Calculated properties

We ran a learned potential, on a structure that the potential relaxed and DFT didn't on FePd2B2 (I4/mmm) and found that its MLIP-relaxed volume (no DFT relaxation) is 11.30 A^3/atom, its ΔE_f with both energy and relaxation from an ML potential instead of DFT is 0.137 eV per atom and its ΔE_MLIP vs. competing phases (MLIP-relaxed, not DFT-relaxed) is 420 meV per atom.

When MgCdZnO3 (P3m1) is calculated with DFT-r2SCAN, the magnetic moment per atom is 0.00 μ_B/atom.

When LaW2N3 (Cmmm, #65) is calculated with DFT-r2SCAN, the volumetric mass density is 10.85 g/cm³, the energy above the convex hull of competing phases is 307 meV per atom, the E_coh is 6.42 eV per atom and the density of states at the Fermi level is 0.54 per eV per atom.

We ran DFT-r2SCAN on Ag5Au3Si2 (Pmma, #51) and found that its E_form is -0.03 eV per atom.

We ran DFT-HSE06 on Ru2OBr2Cl4 (Cm, #8) and found that its theoretical VBM–CBM gap is 1.15 eV.

We ran r2SCAN+U on CoMnBO5 (P-1, #2) and found that its volumetric mass density is 5.05 g/cm³ and its energy above the convex hull of competing phases is 99 meV per atom.

We ran an optimally tuned hybrid with spin-orbit coupling on BaPdO2 (Pnma, #62) and found that its theoretical VBM–CBM gap is 3.90 eV.

We ran a Pourbaix diagram (r2SCAN, with tabulated energies of ions and oxides) on PtTe (R-3m, #166) and found that its proportion of atoms other than O and H forming aqueous or gaseous species at 0.8 V and pH 1 is 50 %, its volume of O-bearing solid corrosion products normalized to the volume of material consumed (pH 1, 0.8 V) is 0.0 and its Gibbs free energy relative to the stable Pourbaix phases at 0.8 V and pH 1 is 0.57 eV per atom.